{"formula": "tetragonal PdTeBr", "sg": "No. 131", "xc": "r2SCAN+rVV10, from the optical spectrum", "ωp,intra [eV]": 4.28}
{"formula": "SrZnSn2O6", "sg": "R3", "xc": "HSE06 hybrid DFT", "calculated band gap [eV]": 4.34}
{"formula": "Ca2YAs2", "sg": "R-3m", "xc": "r2SCAN meta-GGA", "r2SCAN resistivity of a square wire of width 8 nm at 300 K [μΩ-cm]": 77.8, "electron–phonon resistivity ρe-ph at 300 K times mass density [μΩ cm g/cm³]": 172.8}
{"formula": "rhombohedral TiSnO3", "sg": "No. 148", "xc": "HSE06 hybrid DFT", "calculated band gap [eV]": 2.51, "expt.": "band gap = 1.82 eV (powder, diffuse reflectance)"}
{"formula": "monoclinic Rb3LuF6", "sg": "No. 15", "xc": "r2SCAN meta-GGA", "remark": "without LO-TO splitting", "highest-frequency Γ mode without LO–TO splitting [cm^-1]": 484}
{"formula": "tetragonal BaMnSi", "sg": "No. 129", "xc": "r2SCAN+rVV10", "calculated density [g/cc]": 4.79, "E_compound − E_competing phases [meV atom⁻¹]": -18, "cohesive energy Ec [eV per atom]": 3.93, "density of states at the Fermi level [per eV per atom]": 0.16}
{"formula": "monoclinic Al2IBr", "sg": "No. 8", "xc": "r2SCAN+rVV10", "total magnetic moment per atom [Bohr magnetons per atom]": 0.00}
{"formula": "cubic MgNi2Si", "sg": "No. 225", "xc": "phonons alone in r2SCAN, at 300 K", "r2SCAN electron mean free path at 300 K [nm]": 10.7}
{"formula": "fluorite-type PtAl2", "sg": "Fm-3m", "xc": "DFT (PBEsol)", "resistivity ρ at 300 K [μΩ-cm]": 6.8}
{"formula": "BiSI", "sg": "Pmmn", "xc": "r2SCAN+rVV10", "calculated density [g/cc]": 5.77, "cohesive energy Ec [eV per atom]": 2.81, "expt.": "BiSI (paraelectric phase I, Pnma): density = 6.75 g/cm³ (X-ray density)"}
{"formula": "MoTeO6", "sg": "R-3", "xc": "r2SCAN+rVV10", "total magnetic moment per atom [Bohr magnetons per atom]": 0.00}
{"formula": "Li2NiP2", "sg": "I-4m2", "xc": "r2SCAN meta-GGA", "E_compound − E_competing phases [meV atom⁻¹]": 105, "density of states at the Fermi level [per eV per atom]": 0.34}
{"formula": "tetragonal Li2MgSnTe4", "sg": "No. 82", "xc": "r2SCAN+rVV10", "enthalpy of formation [eV per atom]": -0.77}
{"formula": "rhombohedral BaCd4As3", "sg": "No. 166", "xc": "r2SCAN meta-GGA", "mean atomic volume [A^3/atom]": 26.6}
{"formula": "tetragonal Li2CN2", "sg": "No. 139", "xc": "the Wannier-Mott model (on r2SCAN's masses and permittivity)", "Wannier-Mott exciton binding energy [eV]": 0.879, "effective Bohr radius of the Mott-Wannier exciton [Å]": 3.2}
{"formula": "stibnite Sb2S3", "xc": "r2SCAN+D4", "total magnetic moment per atom [Bohr magnetons per atom]": 0.00}
{"formula": "tetragonal Hf2PdH2", "sg": "No. 139", "xc": "r2SCAN meta-GGA", "calculated density [g/cc]": 12.39, "E_compound − E_competing phases [meV atom⁻¹]": 52, "density of states at the Fermi level [per eV per atom]": 0.73}
{"formula": "KPb4S5", "sg": "I4/m", "xc": "linear response in r2SCAN", "λep (r2SCAN)": 0.92}
{"formula": "hexagonal BaPt2", "sg": "No. 191", "xc": "r2SCAN meta-GGA", "calculated density [g/cc]": 11.28, "E_compound − E_competing phases [meV atom⁻¹]": 17, "cohesive energy Ec [eV per atom]": 5.31, "density of states at the Fermi level [per eV per atom]": 0.11}
{"formula": "tetragonal RhIrAl2", "sg": "No. 123", "xc": "r2SCAN meta-GGA", "calculated density [g/cc]": 10.89, "E_compound − E_competing phases [meV atom⁻¹]": 0, "density of states at the Fermi level [per eV per atom]": 0.30}
{"formula": "monoclinic Ca2InS2Br3", "sg": "No. 12", "xc": "r2SCAN+rVV10", "DOS effective mass of electrons mde [m₀]": 0.69, "minimum directional electron effective mass [m₀]": 0.21, "m*e along the heaviest axis [m₀]": 9.43, "CB to CB+1 separation ΔE at the CBM k-point [eV]": 0.65, "hole DOS mass [m₀]": 1.76, "smallest principal effective mass of holes [m₀]": 0.55}
{"formula": "TaS2", "sg": "C2/m", "xc": "r2SCAN+rVV10", "calculated density [g/cc]": 6.79, "E_compound − E_competing phases [meV atom⁻¹]": 29, "cohesive energy Ec [eV per atom]": 6.02, "density of states at the Fermi level [per eV per atom]": 0.32, "expt.": "TaS2 (phase not stated): cohesive energy = 5.87 eV per atom; TaS2 (trigonal): density = 7.1 g/cm³ (powder, pyknometric)"}
{"formula": "tetragonal Cs3Pb2Br2Cl5", "sg": "No. 139", "xc": "HSE06 hybrid DFT", "calculated band gap [eV]": 3.06}
{"formula": "MgTeO4", "sg": "P2/c", "xc": "HSE06 hybrid DFT", "mean atomic volume [A^3/atom]": 11.0}